When AlIn3P4 (alloy, P63mc) is measured, the band gap is 2.05 eV (nanostructure, 300 K, cathodoluminescence). According to HSE06 hybrid DFT, AlIn3P4 (P-43m, #215) has a calculated smallest valence-to-conduction band separation at the same k-point of 2.08 eV.
Experimentally, Al2Sr2SiO7 (tetragonal, P-421m) has an optical gap of 5.72 eV (powder, host absorption edge, undoped, diffuse reflectance). According to HSE06 hybrid DFT, Al2Sr2SiO7 (P21, #4) has a calculated smallest valence-to-conduction band separation at the same k-point of 6.20 eV, a calculated band gap including spin-orbit coupling of 5.99 eV, a calculated density of 3.78 g/cm³ and an energy relative to the most stable decomposition products of -23 meV per atom.
In experiments on TaLuO4 (phase not stated), the density is 9.75 g/cm³. At the HSE06 hybrid DFT level, TaLuO4 (P2/c, #13) shows a calculated smallest valence-to-conduction band separation at the same k-point of 6.16 eV, a calculated density of 9.39 g/cm³ and an energy relative to the most stable decomposition products of -60 meV per atom.
According to HSE06 hybrid DFT, Mn4AgO8 (Cm, #8) has a calculated smallest valence-to-conduction band separation at the same k-point of 2.27 eV, a calculated density of 5.50 g/cm³ and an energy relative to the most stable decomposition products of -16 meV per atom.
According to r2SCANh, AuAgTeS3 (P21/m, #11) has a calculated smallest valence-to-conduction band separation at the same k-point of 1.41 eV, a calculated band gap including spin-orbit coupling of 0.64 eV, a calculated density of 6.22 g/cm³ and an energy relative to the most stable decomposition products of 23 meV per atom.
At the HSE06 hybrid DFT level, ErPSe4 (P-1, #2) (remark: 4f levels left out) shows a calculated smallest valence-to-conduction band separation at the same k-point of 2.10 eV.
At the HSE06 hybrid DFT level, Nb2Ti3Co3Li4O16 (Cm, #8) shows a calculated smallest valence-to-conduction band separation at the same k-point of 2.80 eV.
According to HSE06 hybrid DFT, ZrLu2O5 (C2/c, #15) has a calculated smallest valence-to-conduction band separation at the same k-point of 6.02 eV, a calculated band gap including spin-orbit coupling of 5.92 eV, a calculated density of 7.88 g/cm³ and an energy relative to the most stable decomposition products of 60 meV per atom.
In experiments on In2O3 (Ia-3), the band gap is 2.93 eV (single crystal, photoelectron spectroscopy) and the density is 7.2 g/cm³. According to HSE06 hybrid DFT, cubic In2O3 has a calculated smallest valence-to-conduction band separation at the same k-point of 2.63 eV, a calculated density of 7.07 g/cm³ and an energy relative to the most stable decomposition products of -533 meV per atom.
According to HSE06 hybrid DFT, Zr2La2O7 pyrochlore has a calculated smallest valence-to-conduction band separation at the same k-point of 5.60 eV and a calculated band gap including spin-orbit coupling of 5.58 eV.
Measurements on CdAg2SiS4 (Pmn21) find a band gap of 2.56 eV (powder, diffuse reflectance). According to HSE06 hybrid DFT, CdAg2SiS4 (Pc, #7) has a calculated smallest valence-to-conduction band separation at the same k-point of 2.64 eV and a calculated band gap including spin-orbit coupling of 2.56 eV.
At the HSE06 hybrid DFT level, Al2Ga4O9 (P-3c1, #165) shows a calculated smallest valence-to-conduction band separation at the same k-point of 5.70 eV and a calculated band gap including spin-orbit coupling of 5.56 eV.
At the HSE06 hybrid DFT level, Ga4HgSb4Te (R3m, #160) shows a calculated smallest valence-to-conduction band separation at the same k-point of 0.46 eV and a calculated band gap including spin-orbit coupling of 0.19 eV.
At the HSE06 hybrid DFT level, CaCd4O5 (P-6m2) shows a calculated smallest valence-to-conduction band separation at the same k-point of 1.72 eV.
According to HSE06 hybrid DFT, BeCd3Se4 (I-42m, #121) has a calculated smallest valence-to-conduction band separation at the same k-point of 2.02 eV, a calculated band gap including spin-orbit coupling of 1.88 eV, a calculated density of 5.42 g/cm³ and an energy relative to the most stable decomposition products of 29 meV per atom.
At the HSE06 hybrid DFT level, HgBiO3 (R3, #146) shows a calculated smallest valence-to-conduction band separation at the same k-point of 2.14 eV.
At the HSE06+D3 level, GaSiTe (R-3m, #166) shows a calculated smallest valence-to-conduction band separation at the same k-point of 1.60 eV, a calculated band gap including spin-orbit coupling of 0.85 eV, a calculated density of 4.92 g/cm³ and an energy relative to the most stable decomposition products of 27 meV per atom.
According to HSE06 hybrid DFT, Zn2Cd3TeSe4 (Imm2, #44) has a calculated smallest valence-to-conduction band separation at the same k-point of 1.28 eV and a calculated band gap including spin-orbit coupling of 1.20 eV.
At the HSE06 hybrid DFT level, Cd4TeS3 (R3m, #160) shows a calculated smallest valence-to-conduction band separation at the same k-point of 0.67 eV.
Measurements on ZnGdCsTe3 (Cmcm) find a band gap of 2.12 eV (orthorhombic, approximate). According to HSE06 hybrid DFT, ZnGdCsTe3 (Cmcm, #63) has a calculated smallest valence-to-conduction band separation at the same k-point of 2.08 eV.
At the HSE06 hybrid DFT level, Zr3Lu4O12 (P-1, #2) shows a calculated smallest valence-to-conduction band separation at the same k-point of 5.91 eV.
At the HSE06 hybrid DFT level, PbIBr (Pnma, #62) shows a calculated smallest valence-to-conduction band separation at the same k-point of 3.45 eV and a calculated band gap including spin-orbit coupling of 2.49 eV.
At the HSEsol level, Cd2MgTe3 (Cc, #9) shows a calculated smallest valence-to-conduction band separation at the same k-point of 2.07 eV, a calculated band gap including spin-orbit coupling of 1.78 eV, a calculated density of 5.19 g/cm³ and an energy relative to the most stable decomposition products of 2 meV per atom.
According to HSE06 hybrid DFT, SrZrTeO6 (P312) has a calculated smallest valence-to-conduction band separation at the same k-point of 4.72 eV, a calculated band gap including spin-orbit coupling of 4.65 eV, a calculated density of 5.00 g/cm³ and an energy relative to the most stable decomposition products of 15 meV per atom.